[rSCAN] α-LiAlO2 (R-3m), (11-20) surface, 7.0 Å film: electron affinity = 2.13 eV
[DFT-PBEsol] MgZn4O5 (Cm), V_Zn⁰ center (site 3 of 4), cell size N_atoms = 30: computed largest energy gap near the Fermi level = 1.337 eV, computed HOMO-LUMO gap = 0.000 eV [observed: Zn0.8Mg0.2O (alloy, wurtzite, P63mc): optical gap = 3.75 eV (film, 300 K, nominal composition, Mg fraction 0.1725 by EDX, Tauc plot of absorption)]
[r2SCAN+rVV10] Hf3ZrO8 (P-4m2), Zr_Hf⁰ center (site 2 of 2), cell size N_atoms = 48: computed largest energy gap near the Fermi level = 4.914 eV, computed HOMO-LUMO gap = 4.914 eV
[DFT-PBEsol] Al5P2As3 (I-4m2): lowest zone-centre optic mode frequency (negative when imaginary) = 74.65 1/cm, orientationally averaged electronic relative permittivity ε_r,∞ = 9.035, directionally averaged long-wavelength refractive index = 3.006
[DFT-PBE] hexagonal close-packed Ag(11-20), 4.3-Å-thick slab (remark: doubtful): near-Fermi-level density of states (DOS, window half-width ≈ 0.2 eV) = 0.244 states/eV per atom
[DFT-PBEsol] FeCoTe2 (Imm2): formation enthalpy = -0.05 eV/atom
[DFT-r2SCAN] Ba2ZrTiO6 (Fm-3m), Ti_Zr⁰ center, cell size N_atoms = 40: average nearest-neighbor outward relaxation at the defect site = -0.075 Å, greatest distance moved by any host atom = 0.159 Å
[DFT-r2SCAN] baddeleyite TiO2(100), 9.4-Å-thick slab: γ_surf = 1.31 J m⁻² [observed: TiO2 (rutile, P42/mnm): mean surface energy = 2.2 J/m² (calorimetry)]
[DFT-PBEsol] fcc Ac, Cs_Ac center, 12.5% Cs-doped: near-Fermi-level density of states (DOS, window half-width ≈ 0.4 eV) = 1.536 states/eV per atom
[DFT-PBEsol] rock-salt YP (Fm-3m), Zr_Y center, 12.5% Zr-doped: near-Fermi-level density of states (DOS, window half-width ≈ 0.4 eV) = 0.162 states/eV per atom
[DFT-PBE] wurtzite AlP(10-10), 6.7-Å-thick slab: computed bandgap = 1.86 eV [observed: bulk AlP (F-43m): band gap = 2.45 eV (300 K, indirect)]
[HSE06@PBE] Ga4Se3S (P3m1): computed largest energy gap near the Fermi level = 1.691 eV, computed HOMO-LUMO gap = 1.691 eV
[DFT-PBEsol] RbOs2O6 (I41/amd), Bi_Os center, 1 out of 8: unit cell dimension a = 7.237 Å, cell length c = 10.29 Å, mean distance between the dopant and its 6 nearest neighbours = 2.212 Å, per-atom volume change ΔV/V_0 = 3.150 %
[SevenNet-l3i5 (machine-learned potential)] Ge7Si3 (Cm), Sb_Ge center (site 1 of 7), 1 out of 21: substitution energy E_sub = 0.57 eV
[DFT-r2SCAN] HfTe2 (P-3m1): near-Fermi-level density of states (DOS, window half-width ≈ 0.2 eV) = 0.225 states/eV per atom, average Fermi velocity = 4.697 10⁵ m/s
[DFT-PBEsol] CoCu3Sn4 (P-3m1): unit cell dimension a = 4.013 Å, cell length c = 10.17 Å, density = 8.484 g/cm³, mean distance to the closest neighbouring atom = 2.569 Å, shortest interatomic distance = 2.506 Å
[PBE+D3(BJ)] WVS3Te (Pmn21), atomically thin sheet, layer number N = 1: near-Fermi-level density of states (DOS, window half-width ≈ 0.2 eV) = 0.597 states/eV per atom
[SCAN] Mg3ZnTe4 (P-43m), I_Te center, 1 out of 16 (remark: doubtful: it includes the strain energy of another functional's geometry): substitution energy E_sub = 1.15 eV
[DFT-r2SCAN] ZrGeHf4O12 (I222): volume = 22.7 Å³/atom
[optB86b-vdW] MgAl3B8 (P6/mmm) (remark: doubtful: the k-mesh, or the interpolation on it, may be too coarse): near-Fermi-level density of states (DOS, window half-width ≈ 0.4 eV) = 0.114 states/eV per atom
[DFT-PBE] Mg2SnZnO4(110) (I4mm), 6.5-Å-thick slab (remark: doubtful: it includes the strain energy of another functional's geometry): γ_surf = 0.46 J m⁻²
[DFT-r2SCAN] Ru (Fm-3m), (111) surface, 10.9 Å film: workfunction = 4.96 eV [observed: Ru (hcp, P63/mmc): work function = 4.71 eV (298 K)]
[rev-vdW-DF2] alpha-GeSe, atomically thin sheet, 2L: computed minimum direct band gap = 1.002 eV [observed: GeSe (Pnma): smallest direct gap = 1.52 eV (nanostructure, 4 layers, diffuse reflectance)]
[DFT-PBEsol] Pt10In2AsP (Pmmm): density = 17.10 g/cm³, mean distance to the closest neighbouring atom = 2.552 Å, unit cell dimension a = 3.978 Å, cell parameter along the b axis = 7.015 Å, cell length c = 7.955 Å, average distance from In to its 12 nearest neighbors = 2.841 Å